{"formula": "Pt", "sg": "Fm-3m", "case": "at 8 GPa", "xc": "MEAM (force field)", "volume per atom [A^3/atom]": 14.6, "lab value": "Pt (Fm-3m) at ambient pressure: volume 15.09 Å³/atom (diffraction)"}
{"formula": "ordered Ta0.5Nb0.5B", "sg": "Amm2, no. 38", "case": "shear strain of +0.75% between the [001] and [100] directions", "xc": "DFT-PBE", "N(E) within ~0.2 eV of E_F [states/eV per atom]": 0.220, "avg. Fermi velocity v_F [10⁵ m/s]": 6.086}